Computed values

Q: What does HSE06 give for the point defect Sb_Ge (site 1 of 2) in Al2Ge2O7 [P21/m] (site fraction 1/8)?
A: The theoretical maximum gap around the Fermi energy is 2.524 eV, the theoretical energy gap between occupied and unoccupied states is 1.410 eV, the net spin magnetisation per cell is 1 μ_B and the max. atomic spin moment ms is 0.203 μ_B.

Q: What does PBEsol give for the neutral point defect V_Nb (site 2 of 5) in Nb10Mo [C2/m] (33-atom simulation cell, Nb-rich chemical potentials)?
A: The formation enthalpy is 3.18 eV.

In the lab, Mn5O8 (C2/m) shows an ordered moment of 2.4 μB (for Mn, 9 K, neutron powder diffraction).
Task: estimate the PBEsol result for Mn5O8 [R-3m].
Answer: DOS near EF (about ±0.4 eV) 0.437 states/eV per atom, spin polarisation of the electronic states near the Fermi level -54.01 % and max. atomic spin moment ms 3.456 μ_B

Task: estimate the HSE06 result for θ-Al2Cu [I4/mcm].
Answer: DOS near EF (about ±0.4 eV) 0.278 states/eV per atom

Q: What does r²SCAN+D3(BJ) give for the point defect N_S (site 2 of 2) in Pt3S2Se2Te2 [P3m1] (site fraction 1/8)?
A: The substitution energy is 3.51 eV.

Q: What does r²SCAN+D3(BJ) give for Zr4SnSe5Te5 [P3m1]?
A: The DOS near EF (about ±0.4 eV) is 0.206 states/eV per atom.

Q: What does r²SCAN give for the neutral point defect V_O in KLi6BiO6 [R-3m] (28-atom cell, chemical potentials of the pure elements) (remark: doubtful: two programs disagree under PBEsol)?
A: The formation enthalpy is 3.65 eV.

Task: estimate the GAM result for SrRh2Zn [R-3m].
Answer: DOS near EF (about ±0.2 eV) 0.800 states/eV per atom and Fermi velocity averaged over the Fermi surface 1.979 10⁵ m/s